First-principles data

According to GGA-PBEsol, a neutral Te vacancy (next to 3 Ge and 3 Te) in GeSb2Te4 in R-3m (28-atom cell) has an average outward displacement of the defect's nearest neighbors of -0.002 Å and a largest atomic shift in the host crystal of 0.146 Å.
At the GGA-PBEsol level, the (11-20) surface of Co2PtNi2 in R3m (6.4 Å film) shows a total magnetic moment per atom of 1.08 μ_B/atom.
According to r2SCAN+D3(BJ), a neutral missing Si atom (site 2 of 5) in GeN8Si5 in Pm (28-atom simulation cell) has a total magnetic moment per cell of 4 Bohr magnetons and a highest spin magnetic moment among all atomic sites of 0.740 Bohr magnetons.
According to LDA, the CdMgO4Zn2(010) surface in Amm2 (film 7.9 angstroms in thickness) has a surface energy γ of 2.70 J/m^2.
At the LDA level, Bi3SbTe6 in Pm (remark: doubtful: the gap is so narrow that the bands may be crossed or inverted) shows a computed minimum vertical band gap of 0.089 eV.
At the RPBE level, the GeSi5(100) surface in I-4m2 (7.8 Å film with H-terminated surfaces) shows a computed minimum vertical band gap of 1.274 eV.
According to GGA-PBEsol, Co-site Fe (6-fold site) in CaCu5-type Co5Y (Fe doping level: 3.33%) has an electronic density of states near the Fermi level (within about 0.4 eV) of 1.335 states/eV per atom, a spin polarisation in the vicinity of the Fermi level of -69.25 %, a total magnetic moment per cell of 43.77 Bohr magnetons and a highest spin magnetic moment among all atomic sites of 2.535 Bohr magnetons.
At the HSE06@PBE level, an isolated sheet of SSeW in P-3m1 (N = 2 layers) shows an electron affinity χ of 3.11 eV.
According to HSEsol, the AlGaN3Sc(11-20) surface in P3m1 (film 9.2 angstroms in thickness) has a computed energy gap of 2.10 eV.
At the MACE-MPA-0 (machine-learned potential) level, Ni3Pd2 in C2/m shows an atomic volume of 12.8 Å³/atom.
According to r²SCAN, rhombohedral perovskite GaLaO3 has an enthalpy of formation of -2.97 eV/atom.
At the revPBE level, α-caesium chloride shows a computed minimum vertical band gap of 5.513 eV. Measurements on CsCl (Pm-3m) find a band gap of 8.3 eV.